First-principles data

Formula	Space group	Functional	Result	experiment
triclinic Pb₆Y₂HfSn₂Te₁₃	P-1, No. 2	DD-RSH-CAM with spin-orbit coupling	offset of the lowest direct gap above the band gap calculated with DD-RSH-CAM 0.11 eV	-
hexagonal GaAl₃N₄	P6₃mc, No. 186	HSE06	theoretical smallest direct gap 4.80 eV	Al0.75Ga0.25N (alloy, wurtzite, P63mc): band gap 5.25 eV (film, 300 K, deep-UV photoluminescence)